Simulation summary

Measurements on Sb2Se3 (Pnma) find a = 11.68 Å (300 K, on the paper's own axes). With r2SCAN, we obtain for orthorhombic antimony triselenide (space group Pnma) a lattice parameter a of 12.463 angstrom, a lattice parameter b of 3.999 angstrom and a c of 11.769 angstrom. As measured, V2AlC (P63/mmc) has a = 2.91, c = 13.14 Å (powder, XRD). Calculations on vanadium aluminum carbide MAX phase (space group P63/mmc) with revPBE yield a lattice parameter a of 2.919 angstrom and a c of 13.201 angstrom. Experiment gives Nd2CuO4 (I4/mmm) a volume of 13.45 Å³/atom (20 K, diffraction). With HSE06+D3, we obtain for T′-neodymium cuprate an average volume per atom of 13.2 A^3/atom. Measurements on Fe3C (Pnma) find a saturation moment per atom of 1.2 μB (cementite, 291 K, average per Fe atom at 18 C). Calculations on cementite (iron carbide) with BEEF-vdW yield a total magnetic moment per atom of 1.50 μB per atom.